Simulation summary

CoCrTi₂ (Fm3̄m, cubic) by MACE-MPA-0 (machine-learned potential) → longitudinal sound velocity v_l (polycrystalline) 6.374 km s⁻¹, S-wave velocity of the polycrystalline material 3.294 km s⁻¹, elastic Debye temperature θ_D 463.1 K
CuBaAs (P2₁3, cubic) by PET-OMAD-S+D3(BJ) (machine-learned potential) → longitudinal sound velocity v_l (polycrystalline) 3.430 km s⁻¹, S-wave velocity of the polycrystalline material 1.683 km s⁻¹, elastic Debye temperature θ_D 197.4 K
Heusler SnPd₂Hf (Fm3̄m, cubic) by MACE-MPA-0 (machine-learned potential) → longitudinal sound velocity v_l (polycrystalline) 4.128 km s⁻¹, S-wave velocity of the polycrystalline material 1.862 km s⁻¹, elastic Debye temperature θ_D 238.6 K; vs experiment: SnPd2Hf (I4/mmm): Debye temperature = 171 K (polycrystal, calorimetric, T³ term of the low-temperature specific heat)
half-Heusler NiTiGe (F4̄3m, cubic) by hybrid DFT (HSE06) → longitudinal sound velocity v_l (polycrystalline) 6.559 km s⁻¹, S-wave velocity of the polycrystalline material 3.747 km s⁻¹, elastic Debye temperature θ_D 506.4 K
SnNi₂Pd₂Ge (P1̄, triclinic) by DFT-PBEsol → longitudinal sound velocity v_l (polycrystalline) 4.532 km s⁻¹, S-wave velocity of the polycrystalline material 1.784 km s⁻¹, elastic Debye temperature θ_D 247.0 K
Cu4In2SnSb (Pm) by DFT-PBEsol → longitudinal sound velocity v_l (polycrystalline) 3.861 km s⁻¹, S-wave velocity of the polycrystalline material 1.848 km s⁻¹, elastic Debye temperature θ_D 237.9 K
Y₄SeS₇ (P1, triclinic) by DFT-PBEsol → longitudinal sound velocity v_l (polycrystalline) 5.295 km s⁻¹, S-wave velocity of the polycrystalline material 2.656 km s⁻¹, elastic Debye temperature θ_D 313.9 K
BiAuTe (P2₁3, cubic) by PET-OMat-S (machine-learned potential) → longitudinal sound velocity v_l (polycrystalline) 2.496 km s⁻¹, S-wave velocity of the polycrystalline material 0.874 km s⁻¹, elastic Debye temperature θ_D 96.60 K